Calculated properties

crystal & space group & case & theory & remark & result & observed \\
\hline
SnAg$_{2}$Te$_{3}$ & Cc, No. 9 & neutral missing tin atom, 36-atom host supercell & HSE06 & doubtful: a missing or small moment may come from starting with too little spin, or none & calculated highest occupied to lowest unoccupied eigenvalue gap 0.000 eV & - \\
(010) CoPSe surface & Pca2$_{1}$, No. 29 & 11.1 Å thick film & HSE06 & - & calculated smallest direct gap 1.592 eV & - \\
Ag2Al & P4/nmm & (100) surface, 8.6 Å film & r²SCAN+SOC & - & specific surface energy 1.03 J/m2 & - \\
CuHfGe$_{2}$ & P4/nmm, No. 129 & - & HISS+SOC & - & density of states within about 0.2 eV of the Fermi energy 0.301 states/eV per atom & - \\
(101) AlTlPo$_{2}$ surface & I4/mcm, No. 140 & 10.7 Å thick film & LDA & - & E$_{vac}$ − E$_{VBM}$ 4.82 eV & - \\
(11$\bar{2}$0) CuKTe surface & P6$_{3}$/mmc, No. 194 & 4.4 Å thick film & HSE12s & - & calculated E$_{gap}$ 2.79 eV & - \\
ZnC4H2O4 & C2/c & P substituting for C (next to 1 H), 6.25% P & GW (G0W0 from r²SCAN) & doubtful & calculated max. energy gap near E$_{F}$ 3.663 eV & - \\
Cu$_{6}$Y$_{2}$Ca & P6/mmm, No. 191 & neutral missing copper atom, 27-atom cell, chemical potentials of the pure elements & PBEsol & - & defect formation enthalpy ΔH$_{f}$ 0.77 eV & - \\
Hf2SnSb3 & P-4m2 & neutral Sb vacancy (8-fold site), 24-atom cell & r2SCAN & - & mean radial displacement of the defect's first coordination shell (positive outward) -0.131 angstrom; maximum atomic displacement in the host lattice 0.347 angstrom & - \\
Al$_{4}$InIr$_{5}$ & P4/mmm, No. 123 & - & PBEsol & - & bulk modulus 231 GPa & - \\
AlNiCo & I4$_{1}$md, No. 109 & germanium-on-aluminum substitution (next to 2 Al, 6 Co and 4 Ni), doped with 12.5% germanium & mBEEF & - & density of states within about 0.4 eV of the Fermi energy 0.525 states/eV per atom; DOS spin polarization near E$_{F}$ -19.70 %; net μ$_{spin}$ per cell 12.74 Bohr magnetons; highest spin moment of any atom 1.693 Bohr magnetons & - \\
(010) ZnZr$_{2}$Si surface & Amm2, No. 38 & 9.5 Å thick film & r²SCAN+D3(BJ) & - & calculated E$_{gap}$ 0.00 eV & - \\
Ti$_{2}$STe$_{3}$ & Pm, No. 6 & 2D sheet, layer count 1 & r²SCAN+D3(BJ) & - & density of states within about 0.2 eV of the Fermi energy 0.332 states/eV per atom & - \\
Mn$_{2}$CoS$_{4}$ & C2/m, No. 12 & - & PET-OMat-S (machine-learned potential) & not the ground state & Debye temperature derived from elastic moduli 476.2 K & - \\
(0001) Al$_{3}$Rh surface & P6$_{3}$/mmc, No. 194 & 11.6 Å thick film & r2SCAN & - & specific surface energy 1.52 J/m2 & - \\
Ni$_{3}$B & P1, No. 1 & copper-on-nickel substitution (next to 3 B and 10 Ni), 1 in every 24 substituted & LDA & doubtful: it includes the strain energy of another functional's geometry & substitution energy 0.44 eV & - \\
ZnIr$_{2}$Sc$_{3}$ & P4/mmm, No. 123 & - & PET-OMAD-S (machine-learned potential) & - & wavenumber of the lowest-lying optical phonon at the Brillouin zone centre (negative if imaginary) 83.75 cm⁻¹ & - \\
SnWO$_{4}$ & P2$_{1}$3, No. 198 & - & r2SCAN & - & unit cell dimension a 7.348 angstrom & a = 7.299 Å \\
(001) PdYMg$_{2}$ surface & Cmcm, No. 63 & 4.1 Å thick film & HSE06 & - & WF 2.83 eV & - \\
(010) Sc$_{2}$Sr$_{2}$O$_{5}$ surface & C2/m, No. 12 & 8.2 Å thick film & HSE06 & - & E$_{vac}$ − E$_{CBM}$ 1.12 eV & - \\
In$_{2}$BaO$_{4}$ & P2$_{1}$/m, No. 11 & - & DSH & - & calculated E$_{gap}$ 4.88 eV & In2BaO4 (monoclinic, P21/c): band gap = 2.8 eV (powder, diffuse reflectance) \\
MoNbTa$_{2}$Se$_{8}$ & P$\bar{6}$m2, No. 187 & neutral missing selenium atom (site 1 of 4), 36-atom cell, chemical potentials of the pure elements & r2SCAN & doubtful: it includes the strain energy of another functional's geometry & defect formation enthalpy ΔH$_{f}$ 3.30 eV & - \\
Ti$_{2}$Ta$_{5}$C$_{7}$ & R$\bar{3}$m, No. 166 & - & PET-OMat-S (machine-learned potential) & - & bulk modulus 297 GPa & - \\
(11$\bar{2}$0) AlBAs$_{2}$ surface & R3m, No. 160 & 3.7 Å thick film & optB88-vdW & - & E$_{vac}$ − E$_{VBM}$ 5.51 eV & - \\
Pt$_{2}$Rh$_{4}$Sc$_{2}$B & I4/mmm, No. 139 & neutral antisite platinum on the rhodium sublattice, 36-atom cell, chemical potentials of the pure elements & HSE06 & doubtful: it includes the strain energy of another functional's geometry & defect formation enthalpy ΔH$_{f}$ -0.43 eV & - \\
CoRh$_{2}$Ru & P4/mmm, No. 123 & neutral missing rhodium atom, 32-atom cell, chemical potentials of the pure elements & optB86b-vdW & doubtful: it includes the strain energy of another functional's geometry & defect formation enthalpy ΔH$_{f}$ 2.63 eV & - \\
chalcopyrite AlAgTe$_{2}$ & - & rhodium-on-aluminum substitution, 1 in every 8 substituted & N12 & - & net μ$_{spin}$ per cell 2.001 Bohr magnetons; highest spin moment of any atom 0.829 Bohr magnetons & - \\
Pt$_{6}$FeV$_{2}$ & P$\bar{6}$2m, No. 189 & neutral antisite iron on the vanadium sublattice, 27-atom cell, chemical potentials of the pure elements & SevenNet-l3i5 (machine-learned potential) & not the ground state & defect formation enthalpy ΔH$_{f}$ 0.60 eV & - \\
K2LaO6I & Fm-3m & neutral O vacancy, 40-atom cell & RS-DDH & - & calculated max. energy gap near E$_{F}$ 4.106 eV; calculated highest occupied to lowest unoccupied eigenvalue gap 4.106 eV & - \\
Ru$_{6}$Ti$_{5}$As & - & film with its surfaces parallel to the (001) planes, with a thickness of about 13 Å, orientation given in the ordered crystal's own axes & r2SCAN & - & WF 4.66 eV & - \\
CsRhSe2 & R3m & - & r2SCAN & - & formation enthalpy -0.82 eV per atom & - \\
(001) RhCa$_{2}$N$_{2}$ surface & I4/mmm, No. 139 & 12.2 Å thick film & r2SCAN & - & average nearest-neighbor distance 2.107 angstrom; slab thickness between the outermost nuclei 9.863 angstrom; separation of the closest pair of atoms 1.853 angstrom & - \\